Simulation summary

Ga$_{3}$AlPBi$_{3}$ in No. 8 | PET-MAD-S 1.6 (machine-learned potential) | volume 29 Å³ per atom
scandium indium selenide ScInSe$_{3}$ in No. 8 | PBEsol | volume 25 Å³ per atom
Mg$_{2}$TiSiO$_{6}$ in No. 146, -1.2% uniaxial strain along [0001] | PBEsol | volume 9 Å³ per atom
Ti$_{2}$PdAu intermetallic in No. 25, +1.5% uniaxial strain along [001] | PBEsol | volume 16 Å³ per atom
Sc3AlN4 in R-3m, -1.5% uniaxial strain along [11-20] | PBE | volume 11 Å³ per atom
stannite Cu$_{2}$ZnSiTe$_{4}$ | PBEsol | volume 26 Å³ per atom
beta-GeTe | rev-vdW-DF2 | volume 27 Å³ per atom [measured: volume 27.27 Å³/atom (diffraction)]
Cs$_{3}$BrI$_{2}$ in No. 139, -0.75% biaxial strain in the (001) plane | r2SCAN | volume 55 Å³ per atom